First-principles data

Formula, Symmetry, System, Method, Atomic volume [Å3/atom], experimental value
lithium scandium tetrafluoride (LiScF4), No. 166, -, LDA, 10.4, -
NbTiN2 (niobium titanium nitride), No. 123, "(100) biaxial strain, ε = -2%", rev-vdW-DF2, 10.0, -
cubic BTO, No. 221, relaxed at 4 GPa from Pm-3m, LDA, 12.0, BaTiO3 (Pm-3m) at ambient pressure: volume 12.87 Å³/atom (diffraction)
MgCdSe2 (magnesium cadmium selenide), No. 38, -, PBEsol, 27.2, -
CuPt-ordered InGaSb2, -, -, r2SCAN, 31.8, -
selenium (Se), No. 55, -, PBE+D2, 22.3, "Se (P21/c): volume 29.25 Å³/atom (150 K, diffraction)"
GaSc5N6 (gallium scandium nitride), No. 38, "(001) biaxial strain, ε = -0.5%", PET-OMAD-S (machine-learned potential), 12.7, -
wurtzite MgS, P63mc, started as Cmc21, MACE-MPA-0 (machine-learned potential), 23.2, MgS (Fm-3m): volume 17.61 Å³/atom (diffraction)
hafnium orthosilicate (HfSiO4), No. 14, -, PET-MAD-S 1.6+D3(BJ) (machine-learned potential), 9.9, HfSiO4 (I41/amd): volume 10.73 Å³/atom (diffraction)
C5 Ge3 Si4 Sn4, No. 156, -, rev-vdW-DF2, 16.9, -
Cd2 Cl3 I3 K2, No. 115, -, PET-OMat-S (machine-learned potential), 39.1, -
Bi2TiAlO6 (bismuth titanium aluminum oxide), No. 123, pressure: 1.5 GPa, PBE, 11.7, -